First-principles data

| formula | space group | system | experiment | method | remark | result |
|---|---|---|---|---|---|---|
| SrFe12O19 | P63/mmc | - | smallest direct gap = 1.7 eV | PBE+D3 | D3 may have made this false | calculated band-gap energy 0.0 eV |
| Na2Ga2GeS6 | Fdd2 | with r2SCAN cell and atomic positions | band gap = 3.1 eV | HISS | - | calculated minimum direct band gap 4.43 eV |
| red lead (Pb3O4) | - | - | volume = 18.20 Å³/atom (293 K, diffraction) | optB88-vdW | - | volume per atom 19 A^3/atom |
| BaMgF4 | Cmc21 | - | BaMgF4 (Cmc21): static permittivity = 10 (film) | DFT-LDA | - | static εr 11 |
| scheelite LiGdF4 | - | - | bulk modulus = 76 GPa (Birch-Murnaghan fit) | r2SCAN meta-GGA | - | bulk modulus B 87 GPa |
| KTiO(AsO4) | Pna21 | - | a = 13.138, b = 6.582, c = 10.787 Å (diffraction, on the paper's own axes) | HSE06+D3 | - | a-axis length 13.009 Å; unit cell dimension b 6.520 Å; lattice constant c 10.663 Å |
| sulvanite Cu3NbSe4 | - | with r2SCAN cell and atomic positions | smallest direct gap = 2.45 eV (powder, optical absorption) | TASK | - | calculated minimum direct band gap 2.21 eV |
| B2 RuGa | Pm-3m | - | - | r2SCAN+D3 | - | m_spin(Ru) 0.00 μ_B |
| Al | - | - | a = 4.04 Å (fcc, 298 K) | r2SCAN+D4 | - | a-axis length 3.976 Å |
| NiPS3 | C2/m | - | band gap = 1.6 eV (monoclinic, approximate) | HSE06 hybrid DFT | - | calculated minimum direct band gap 3.14 eV |
| 3R-LaCuO2 | - | - | volume = 18.10 Å³/atom (diffraction) | RPBE | - | volume per atom 19 A^3/atom |
| hafnium germanide (Hf3Ge2) | P4/mbm | - | - | optB86b-vdW | - | volume per atom 19 A^3/atom |
| zinc-blende HgSe | F-43m | - | Debye temperature = 151 K (zincblende, from elastic constants, low-temperature limit) | r2SCAN meta-GGA | - | longitudinal acoustic velocity (vL) 2.95 km/s; transverse sound speed cT 1.32 km/s; TD 141 K |
| Cu3SbSe4 | I-42m | - | - | r2SCAN+rVV10 | - | bulk modulus B 69 GPa |
| zircon GdVO4 | - | - | volume = 13.86 Å³/atom (293 K, diffraction) | optB86b-vdW | - | volume per atom 14 A^3/atom |
| spinel ZnCr2Se4 | - | - | ordered moment = 3 μB (for Cr, 4.2 K) | vdW-DF2 | - | m_spin(Cr) 2.88 μ_B |
| monoclinic NiP2 | - | - | volume = 14.59 Å³/atom (diffraction) | PBE+D3 | D3 may have made this false | volume per atom 14 A^3/atom |
| body-centered cubic K | - | - | a = 5.344 Å | r2SCAN+rVV10 | - | a-axis length 5.306 Å |
| RuIn3 | P42/mnm | - | - | r2SCAN meta-GGA | - | atomisation energy per atom 3.62 eV/atom |
| BiSeI | Pnma | - | BiSeI (Pnma): smallest direct gap = 1.39 eV (film, room-temperature photoluminescence peak) | r2SCAN0 | - | calculated minimum direct band gap 3.12 eV |
| cesium thulium cadmium telluride (CsTmCdTe3) | Cmcm | - | a = 4.457, b = 16.824, c = 11.696 Å (293 K, diffraction, on the paper's own axes) | vdW-DF2 | - | a-axis length 4.636 Å; unit cell dimension b 17.276 Å; lattice constant c 12.188 Å |
| bismuth manganese telluride (Bi2MnTe4) | R-3m | - | ordered moment = 4.04 μB (for Mn, 10 K, neutron powder diffraction) | HSE06+D3 | D3 may have made this false | m_spin(Mn) 4.54 μ_B |
| dolomite CaMg(CO3)2 | R-3 | - | a = 4.808, c = 16.01 Å (dolomite, hexagonal axes) | DFT (PBE) | - | a-axis length 4.854 Å; lattice constant c 16.221 Å |
| Ba3Dy2P4S16 | Pbcn | with r2SCAN cell and atomic positions | - | r2SCANh | 4f levels left out | calculated band-gap energy 3.4 eV |